When PZT 50/50 [No. 25] is calculated with HSE, the computed E_g (direct) is 3.681 eV.
When Sn₃SeTe₂ [No. 164] ((0001)-plane biaxial strain: +2.4%) is calculated with PET-OMAD-S (machine-learned potential), the mean atomic volume is 30 Å³ per atom.
When Zr₂AlN MAX phase ((0001) in-plane biaxial strain of +2%, no out-of-plane cell relaxation) is calculated with GGA-PBEsol, the density of electronic states g(E) within roughly 0.2 eV on either side of the Fermi level is 0.399 states/eV per atom.
When MnZnAl₄Te₈ (manganese zinc aluminum telluride) [No. 5] ((001)-plane biaxial strain: +1%) is calculated with GGA-PBEsol, the largest local magnetic moment (spin contribution) is 4.103 μ_B, the total energy per atom referenced to zero strain is 0.963 meV/atom and the avg. in-plane stress (+ = tension) is 0.505 GPa.
When zinc-blende aluminum phosphide is calculated with PBE+D3(BJ), the mean atomic volume is 20 Å³ per atom.
When ScAlN2 [R-3m] is calculated with r²SCAN, the effective mass of electrons is 0.39 m_e.
We ran r²SCAN on TaW₃Si₈ (tantalum tungsten silicide) [No. 71] and found that its mass density is 9.684 g cm⁻³, its average nearest-neighbor distance is 2.621 angstrom, its lattice parameter along the a axis is 4.560 angstrom, its cell parameter along the b axis is 7.887 angstrom, its lattice constant c is 9.127 angstrom and its average nearest-neighbor distance at the 10-coordinate Ta site is 2.636 angstrom.
We ran GGA-PBEsol on tantalum pentoxide [No. 65] (pressure: 2.5 GPa) (remark: without LO-TO splitting) and found that its highest Γ-point phonon frequency is 873 cm⁻¹.
When ScIn3N4 [P-43m] is calculated with MS2, the mean atomic volume is 15 Å³ per atom.
When thortveitite-type scandium disilicate ((001)-plane biaxial strain: +3%) is calculated with GGA-PBE, the hole conductivity effective mass (directional harmonic mean) is 2.050 m_e, the total energy per atom referenced to zero strain is 14.29 meV/atom and the avg. in-plane stress (+ = tension) is 6.446 GPa.
When Ta₂VTiSi₄ (tantalum vanadium titanium silicide) [No. 25] (applied [010]–[001] shear of +2.25%) is calculated with PET-OMat-S (machine-learned potential), the total energy per atom referenced to zero strain is 2.383 meV/atom and the shear stress component is 2.346 GPa.
When NaICl₂ [No. 166] is calculated with GGA-PBEsol (remark: doubtful: the cell is unstable against strain in DFT), the stiffness matrix element C11 is 11.96 GPa, the stiffness matrix element C12 is 25.31 GPa, the stiffness matrix element C13 is 5.40 GPa, the stiffness matrix element C33 is 21.02 GPa and the stiffness matrix element C44 is 7.92 GPa.
We ran PET-MAD-S 1.6 (machine-learned potential) on Ge₄InBi₃Te₁₀ [No. 6] and found that its heat of formation is -0.1 eV/atom.
We ran GGA-PBE on MoAg intermetallic [No. 65] (uniaxial [100] strain of +2.4%, laterally clamped) and found that its computed VBM–CBM gap is 0.0 eV.
We ran SevenNet-l3i5 (machine-learned potential) on HfSnO₄ (hafnium tin oxide) [No. 11] (P21/m ordered phase, 60% dissimilar pairs) and found that its E − E(P21/m order, 40% unlike pairs) is 10.98 meV/atom.
When In₃Ga₂P₃As₂ [No. 44] is calculated with GGA-PBE, the lattice parameter along the a axis is 4.138 angstrom, the cell parameter along the b axis is 4.148 angstrom, the lattice constant c is 29.48 angstrom, the mass density is 4.770 g cm⁻³ and the average nearest-neighbor distance is 2.524 angstrom.
When In4Sb3As [P-43m] is calculated with PET-MAD-S 1.6 (machine-learned potential), the heat of formation is -0.3 eV/atom.
We ran PBE+D3(BJ)+SOC on NaAgCl₂ (sodium silver chloride) [No. 166] (remark: doubtful) and found that its hole conductivity effective mass (directional harmonic mean) is 1.769 m_e.
When zinc-blende tin carbide [No. 216] is calculated with PET-MAD-S 1.6+D3(BJ) (machine-learned potential), the compression modulus is 138 GPa.
When ordered WS₁.₅Se₀.₅ [No. 31] is calculated with PET-OMAD-S+D3(BJ) (machine-learned potential), the heat of formation is -0.9 eV/atom.
When Au₄Pb₂P₃Sb [No. 8] is calculated with GGA-PBEsol, the shortest Au nearest-neighbour distance is 2.285 angstrom and the maximum distance from Au to its first-shell neighbors is 2.908 angstrom.
We ran GGA-PBE on BaSrTi2O6 [P4/mmm] and found that its heat of formation is -3.1 eV/atom.
When CsI [Fm-3m] (-1.5% biaxial strain in the (001) plane) is calculated with GGA-PBE, the mean atomic volume is 59 Å³ per atom. Measurements on unstrained CsI (Pm-3m) find a volume of 47.62 Å³/atom (diffraction).
We ran rigid-ion Morse (force field) on Sr₂TiSnO₆ (strontium titanium tin oxide) [No. 99] ((001)-plane biaxial strain: +1.5%) (remark: doubtful) and found that its total energy per atom referenced to zero strain is 5.103 meV/atom and its avg. in-plane stress (+ = tension) is 4.145 GPa.
When WMoS₃Se [No. 8] ((100)-plane biaxial strain: +3%) is calculated with PBE+D3(BJ), the maximum distance from W to its first-shell neighbors is 2.544 angstrom and the strain perpendicular to the (100) plane is -1.540 %.
When Mg2Cu [Fddd] (-1% uniaxial strain along [010]) is calculated with EAM (force field) (remark: doubtful: it relaxed to a cell whose proportions differ from the given one's by over 8%), the mean atomic volume is 20 Å³ per atom. When unstrained Mg2Cu (Fddd) is measured, the volume is 18.22 Å³/atom (diffraction).
When hcp Ru [P63/mmc] is calculated with r²SCAN, the mean atomic volume is 14 Å³ per atom. In the lab, it shows a volume of 13.55 Å³/atom (diffraction).
We ran TPSS on PtAgCuAl intermetallic [No. 47] (uniaxial strain ∥ [010]: -1%) and found that its density of electronic states g(E) within roughly 0.2 eV on either side of the Fermi level is 0.372 states/eV per atom and its Fermi-surface average of v_F is 7.215 10⁵ m/s.
When spinel CdCr2Se4 [Fd-3m] is calculated with MACE-MPA-0 (machine-learned potential), the heat of formation is -0.6 eV/atom.
We ran GGA-PBE on Sn₂GeSi₃N₈ [No. 5] and found that its mean atomic volume is 12 Å³ per atom.
When HfSiC₂ [No. 187] is calculated with DFT-LDA, the density of electronic states g(E) within roughly 0.2 eV on either side of the Fermi level is 0.180 states/eV per atom and the Fermi-surface average of v_F is 4.738 10⁵ m/s.
When NaCuHg intermetallic [No. 187] is calculated with RPBE (remark: doubtful: it relaxed to a cell whose proportions differ from the given one's by over 8%; without LO-TO splitting), the highest Γ-point phonon frequency is 207 cm⁻¹.